Computed values

Formula, Symmetry, Case, Functional, Volume [Å³/atom], measured
Cd₂Hf, P6₃/mmc, +1% biaxial strain in the (0001) plane, PBE, 21.4, -
BaLiO₆ScTe, F4̄3m, -, r2SCAN, 12.0, -
VN, P63mc, +1% biaxial strain in the (0001) plane, optB88-vdW, 10.8, unstrained VN (Fm-3m): volume = 8.79 Å³/atom (diffraction)
As₃C₃MoNb₅, P3m1, -, PET-MAD-S 1.6 (machine-learned potential), 14.1, -
Ta2WMo3C6, Cm, -, PBE, 10.7, -
GeSiCSn, Pmm2, at 4 GPa, r2SCAN, 17.3, -
BaCOSn, P3m1, -, SevenNet-0 (machine-learned potential), 20.3, -
AlInSb₂, R3m, -, LAK, 34.0, -
F₃FeNa, Cmcm, -, PBE, 12.2, "volume = 11.95 Å³/atom (300 K, diffraction)"
Bi₆Ca₅V₂, Pbam, -, PBE, 31.5, -
LiNiP2O7, C2, +1.6% biaxial strain in the (100) plane, r2SCAN, 10.2, -
Ba2LaCu3O7, Pmmm, +1% biaxial strain in the (001) plane, PET-MAD-S 1.6 (machine-learned potential), 13.9, -
SSb₂Te₂, R3m, -, PET-OMAD-S+D3(BJ) (machine-learned potential), 27.0, -
BiSbSeTe₂, Cm, -1.6% uniaxial strain along [100], PET-MAD-S 1.6+D3(BJ) (machine-learned potential), 31.7, -
Hf₂Sb₃V, Cmcm, -, PBE, 21.5, -
KLiO₆Ta₂, R3, -1.2% biaxial strain in the (0001) plane, PBE, 12.6, -